We ran DFT-HSE06 on BaRaSe3Sr [C2/m, no. 12] and found that its formation energy is -2.2 eV per atom.

When AlSbSiS [P3m1] is calculated with r2SCAN+D3(BJ), the formation energy is -0.4 eV per atom.

We ran DFT-HSE06 on Mo5Nb2Ta [I4/mmm, no. 139] and found that its formation energy is -0.1 eV per atom.

When CuInS2 [Pmn21, no. 31] is calculated with r2SCAN+D3(BJ)-ATM, the formation energy is -0.6 eV per atom. In the lab, CuInS2 (I-42d) shows a formation enthalpy of -221.7 kJ/mol, or -0.5744 eV/atom.

We ran DFT-HSE06 on Y2GaSb4 [P-4m2] and found that its formation energy is -0.8 eV per atom.

When NbRh [P21/m, no. 11] is calculated with optB86b-vdW, the formation energy is -0.4 eV per atom.

We ran DFT-PBEsol on In2P3S3Tl3 [Pmm2, no. 25] and found that its formation energy is -0.1 eV per atom.

When N3Nb2Zr [P-6m2, no. 187] is calculated with BLYP, the formation energy is -1.2 eV per atom.